{"formula": "YCo₂RhSi₂", "sg": "Imma", "xc": "DFT (r2SCAN)", "atomic volume [Å^3/atom]": 14.1}
{"formula": "C5H10N7NaO2", "sg": "P-1", "xc": "r²SCAN+rVV10", "atomic volume [Å^3/atom]": 9.1, "lab value": "volume 9.58 Å³/atom (178 K, diffraction)"}
{"formula": "BaScHS2", "sg": "P4/mmm", "xc": "DFT (r2SCAN)", "atomic volume [Å^3/atom]": 21.3}
{"formula": "Sr₂NiCuAl₄", "sg": "Amm2", "xc": "DFT (r2SCAN)", "atomic volume [Å^3/atom]": 21.2}
{"formula": "ThPd₂Si₂", "sg": "I4/mmm", "xc": "DFT (r2SCAN)", "atomic volume [Å^3/atom]": 17.9}
{"formula": "YPd₁₂Sn₃", "sg": "P4/mmm", "xc": "DFT (r2SCAN)", "atomic volume [Å^3/atom]": 16.3}
{"formula": "Pr2US5", "sg": "Pnma", "xc": "DFT (r2SCAN)", "atomic volume [Å^3/atom]": 23.2}
{"formula": "CaAgAu₄", "sg": "F4̄3m", "xc": "DFT (r2SCAN)", "atomic volume [Å^3/atom]": 19.8}